[DFT-PBEsol] tetragonal Pb₂PdTl₅ (space group I4/m): heat of formation = 0.0 eV per atom
[r²SCAN+U+rVV10] TlVI3 (space group P63/mmc): net magnetic moment μ = 0.0 Bohr magnetons per atom
[DFT (r2SCAN)] tetragonal Ba₂CuHgO₄ (space group P4/mmm): calculated minimum direct band gap = 1.25 eV
[r²SCAN+rVV10] Fr2TaOF5 (space group Cm): heat of formation = -3.3 eV per atom
[r²SCAN+rVV10 fit to orders, mean field] hexagonal CCr₂F₂ (space group P6₃mc), transition: Néel: mean-field T_N from exchange constants fitted to magnetic orderings = 2151 K
[a fit to the RPA's screening (on r²SCAN's bands)] monoclinic BrClInTl (space group P2₁/m): range-separation parameter μ = 1.16 Å⁻¹
[r²SCAN+U] orthorhombic Cr₂MnO₈V (space group Imm2): ρ = 4.89 g/cc, ΔE vs. competing phases = 32 meV/atom, Fermi-level density of states = 0.10 per eV per atom
[DFT (r2SCAN)] orthorhombic AuBTi (space group Cmcm): heat of formation = -0.7 eV per atom
[r²SCAN+U] monoclinic Fr₂KMnO₄ (space group P2₁/m): mean atomic volume = 22 Å^3/atom
[hybrid DFT (HSE06)] monoclinic Bi₂GaInO₆ (space group Cm): calculated band-gap energy = 3.2 eV
[DFT-PBE] orthorhombic CaCsLaTe₃ (space group Cmcm): net magnetic moment μ = 0.0 Bohr magnetons per atom
[r²SCANh] cotunnite-type CaH₂ (space group Pnma): net magnetic moment μ = 0.0 Bohr magnetons per atom
[DFT-PBE] orthorhombic B₂W (space group Imma): net magnetic moment μ = 0.0 Bohr magnetons per atom
[r²SCAN+rVV10] monoclinic Br₄F₂Rb₂Ta (space group C2/m): heat of formation = -2.1 eV per atom
[r²SCAN+rVV10] MgCl2 (space group Pa-3): ρ = 2.63 g/cc, cohesion energy = 3.61 eV per atom [lab value: MgCl2 (R-3m): density = 2.3 g/cm³ (298 K), cohesive energy = 247.4 kcal/mol (298 K)]
[r²SCAN with independent particles and G0W0's gap, at long wavelengths] monoclinic BaH₄N₂ (space group C2/m), gap: G0W0, wavelength: 589, thickness: 500: zero-frequency IPA refractive index n(0) = 1.63, long-wavelength birefringence in the independent-particle approximation = 0.080
[DFT (r2SCAN)] hexagonal Be₃FeHf₂ (space group P6₃/mmc): heat of formation = -0.1 eV per atom
[the Hubbard-I limit (on PBEsol, with multiplets scaled to measurement)] tetragonal O₄SbYb (space group I4₁md): valence state of the f-block ion (Hubbard-I limit) = 3, valence-band-to-f charge-transfer energy in the Hubbard-I approximation = 4.3 eV
[r²SCAN+rVV10] tetragonal HgLi₂Se₄Sn (space group I4̄2m): net magnetic moment μ = 0.0 Bohr magnetons per atom
[DFT-PBE] tetragonal GeNi₂Sc₂Te (space group P4̄m2): ρ = 6.27 g/cc, ΔE vs. competing phases = 38 meV/atom, cohesion energy = 4.79 eV per atom
[r²SCAN+rVV10] trigonal Al₃BiSe₅Y (space group P3̄1m) (remark: the crystal is unstable): energy to release solid Se = 1.39 eV per Se atom
[DFT (r2SCAN)] cubic Ir₃Re (space group Pm3̄m): heat of formation = -0.1 eV per atom
[HSEsol] tetragonal Au₂BaS₂ (space group I4/mmm): net magnetic moment μ = 0.0 Bohr magnetons per atom
[hybrid DFT (HSE06)] Hg2TeBr6 (space group P1): calculated band-gap energy = 1.3 eV